DFT (PBE) predicts that MgVO2S [P4/mmm] has a formation energy of -1.72 eV per atom. r2SCAN meta-GGA predicts that Al2 Ga1 N3 [Cm] (ordered Cm structure with 44% unlike-atom pairs) has a formation energy of -1.30 eV per atom. PBE+U gives Fe1 Gd3 Si3 [C2/m] a formation energy of -0.69 eV per atom. r2SCAN meta-GGA gives 2H-AuAlO2 [P63/mmc] (remark: doubtful: it includes the strain energy of another functional's geometry) a formation energy of -2.13 eV per atom. PET-MAD-S 1.6 (machine-learned potential) predicts that In1 N3 Sc1 Y1 [P3m1] has a formation energy of -1.37 eV per atom. DFT (PBE) predicts that cristobalite-like boron phosphate has a formation energy of -2.32 eV per atom. PBE+D3(BJ) gives B2 AgMg a formation energy of -0.23 eV per atom. In the lab, it shows a formation enthalpy of -36.9 kJ/mol (273 K, tin solution calorimetry). DFT (PBEsol) gives ordered Ba0.5Sr0.5CrO3 [Fm-3m] (remark: not the ground state) a formation energy of -2.43 eV per atom.